In experiments on bulk CdSe (zincblende, F-43m), the band gap is 1.7 eV (300 K). Calculations on a (110)-oriented surface of sphalerite-type cadmium(II) selenide (d_slab = 6.5 Å) with HSE06@PBE yield a calculated smallest direct gap of 2.293 eV.
In experiments on bulk CdS (wurtzite, P63mc), the band gap is 2.45 eV (direct). Calculations on a (11-20)-oriented surface of greenockite (cadmium monosulfide) (d_slab = 4.1 Å) with DFT (PBE) yield a calculated smallest direct gap of 2.356 eV.
Calculations on a (001) thin film of gallium mononitride (film thickness ~8 Å) with DFT (PBEsol) yield a calculated smallest direct gap of 1.946 eV.
With HSE06@PBE, we obtain for a sheet of SbBiSeTe2 (R3m) (3 layers) a calculated smallest direct gap of 0.503 eV.
Calculations on S3SeW2 (No. 6) with GLLB-SC yield a calculated smallest direct gap of 2.006 eV.
With vdW-DF-C09, we obtain for scandium orthoaluminate (No. 161) a calculated smallest direct gap of 4.878 eV.
Measurements on bulk ZrO2 (monoclinic, P21/c) find a smallest direct gap of 5.3 eV (electron energy loss spectroscopy). Calculations on a (100)-oriented surface of polar orthorhombic zirconium(IV) oxide (d_slab = 10.6 Å) with revPBE yield a calculated smallest direct gap of 3.754 eV.
Calculations on a (11-20)-oriented surface of Al2AsInSb2 (No. 156) (d_slab = 8.7 Å) with DFT-LDA yield a calculated smallest direct gap of 1.200 eV.
Calculations on the (001) surface of GeSiO4 (P21) (14.3 Å film) with PBE0@PBE yield a calculated smallest direct gap of 5.275 eV.
Calculations on a (110)-oriented surface of PtS4Sn (No. 74) (d_slab = 10.2 Å) with DFT (PBEsol) yield a calculated smallest direct gap of 0.611 eV.
With PBE0@PBE, we obtain for a (11-20)-oriented surface of Li2NbO6Ta (No. 148) (d_slab = 10.3 Å) a calculated smallest direct gap of 5.751 eV.
Experiment gives bulk MgTe (zincblende, F-43m) a band gap of 3.4 eV (direct, low temperature). With PBE0@PBE, we obtain for the (110) surface of MgTe (Fm-3m) (12.5 Å film) a calculated smallest direct gap of 1.957 eV.